Computed values

[r²SCAN] CuNb3O8 [P2_1/c]: calculated Eg^dir = 0.93 eV [experimental value: smallest direct gap 1.45 eV (powder, optical absorption edge)]
[HSE] Rb2CuVS4 [Fddd]: calculated Eg^dir = 2.59 eV, calculated band gap including spin-orbit coupling = 2.32 eV
[HSE] PbAu2F8 [I-4]: calculated Eg^dir = 4.01 eV
[HSE] ordered Hg0.25Cd0.75Se [P-43m]: calculated Eg^dir = 1.03 eV, calculated band gap including spin-orbit coupling = 0.90 eV, ρ = 6.09 g/cc, energy relative to competing phases = 2 meV atom⁻¹